Formula; Symmetry; Case; Theory; Remark; Result; lab value
MnFe2PtNi2; P4mm; +1% biaxial strain in the (001) plane; GGA-PBEsol; doubtful; out-of-plane strain ε⊥ for the (001) orientation -1.086 %; -
Ag2CdGeTe4; I-42m; -; r²SCAN; -; V/N 32 Å3/atom; -
Ga7AlAs2Sb6; Pm; -; LDA; -; V/N 26 Å3/atom; -
PtAgF6; R-3; -; PET-MAD-S 1.6 (machine-learned potential); -; V/N 14 Å3/atom; -
Ga4AlBP4Sb2; Cm; -; HSE; doubtful: it includes the strain energy of another functional's geometry; formation energy per atom -0.3 eV/atom; -
SnP2O6F2; P-3; -; HSE06+D3(BJ); -; calculated band-gap energy 6.6 eV; -
W4V3; R-3m; -; SevenNet-0 (machine-learned potential); -; V/N 15 Å3/atom; -
SrAl2O4; P21; -1.5% biaxial strain in the (100) plane; MACE-MPA-0+D3(BJ) (machine-learned potential); -; V/N 14 Å3/atom; unstrained SrAl2O4 (P21): volume 13.71 Å³/atom (diffraction)
RuFe2AlC; P4/mmm; parallel magnetic moments; N12; -; calculated band-gap energy 0.0 eV; -
Sn2H2Cl4; P21/c; -; r2SCAN+rVV10; -; V/N 25 Å3/atom; -
CoPd3; P4/nmm; -; SevenNet-0 (machine-learned potential); -; formation energy per atom 0.0 eV/atom; -
Ga2Al2AsSb3; Pmm2; Pm order; HSE; -; calculated band-gap energy 0.9 eV; -
YTeCl; -; atomically thin sheet; GLLB-SC; -; calculated band-gap energy 3.4 eV; -
Ba2NiP2; I4/mmm; at 3 GPa; GGA-PBEsol; -; "spin polarization near the Fermi level -9.03 %; largest atomic spin magnetic moment 0.296 Bohr magnetons"; -
NiRhAl2; Fm-3m; -; GAM; -; "density of states within about 0.2 eV of the Fermi energy 0.628 states/eV per atom; average Fermi velocity 4.712 10⁵ m/s; Voigt–Reuss–Hill shear modulus 66.04 GPa; Hill-averaged Young's modulus 175.0 GPa; C11 199.0 GPa; C12 150.6 GPa"; -
SrSnS3; Pm-3m; -; MACE-MPA-0 (machine-learned potential); -; "longitudinal wave velocity of the polycrystalline aggregate 4.833 km s⁻¹; polycrystalline shear wave velocity 2.498 km s⁻¹; elastic Debye temperature θD 284.2 K"; -